{"formula": "monoclinic silicon (Si)", "sg": "No. 12", "case": "(001) facet, 4.7 Å film, hydrogen-capped", "xc": "DFT (PBE)", "conduction band minimum below the vacuum level [eV]": 3.42}
{"formula": "CsRbSb2O6", "sg": "Fm-3m", "xc": "DFT (PBEsol)", "electronic density of states near the Fermi level (within about 0.4 eV) [states/eV per atom]": 0.184}
{"formula": "δ-titanium hydride", "case": "(111) facet, 7.7 Å film", "xc": "DFT-LDA", "electronic density of states near the Fermi level (within about 0.2 eV) [states/eV per atom]": 0.793}
{"formula": "Rb2PdC2", "sg": "P-3m1", "case": "(11-20) surface, 5.3 Å film", "xc": "PET-OMat-S+D3(BJ) (machine-learned potential)", "surface energy γ [J m-2]": 0.32}
{"formula": "monoclinic SnSSe", "sg": "No. 11", "xc": "r²SCAN+D3(BJ)", "unit-cell parameter a [Å]": 6.117, "length of lattice vector b [Å]": 3.744, "c-axis length [Å]": 6.475}
{"formula": "cubic ordered Cs0.5K0.5CdCl3", "sg": "No. 225", "xc": "DFT-LDA", "average high-frequency dielectric constant": 3.554, "long-wavelength refractive index n∞ averaged over polarisation directions": 1.885, "linear birefringence (e-ray index minus o-ray index)": 0.000}
{"formula": "litharge (lead(II) oxide)", "xc": "PBE0@PBE", "theoretical Eg^dir [eV]": 3.912, "measured": "smallest direct gap = 2.84 eV (300 K, optical absorption)"}
{"formula": "Ga10AlSbP12", "sg": "P1", "xc": "PBEsol+D3", "remark": "doubtful: the gap is so narrow that the bands may be inverted", "electron band mass [m0]": 0.55}
{"formula": "trigonal aluminum antimonide (AlSb)", "sg": "No. 156", "case": "Sn_Al center, 1 in 18", "xc": "mBJ", "remark": "doubtful", "total spin moment ms of the cell [μ_B]": 0.494, "largest on-site spin moment [μ_B]": 0.047}
{"formula": "cubic ordered Cd0.75Hg0.25Te", "sg": "No. 215", "xc": "DFT (PBE)", "remark": "doubtful: it includes the strain energy of another functional's geometry", "excess enthalpy over a mechanical mixture of F-43m HgTe and F-43m CdTe [meV atom⁻¹]": 3.533}
{"formula": "tetragonal NiAgCu2Al2", "sg": "No. 99", "xc": "DFT (PBE)", "unit-cell parameter a [Å]": 3.039, "c-axis length [Å]": 8.779}
{"formula": "orthorhombic CdAsP", "sg": "No. 24", "xc": "PET-OMAD-S (machine-learned potential)", "volume per atom [Å^3/atom]": 23.2}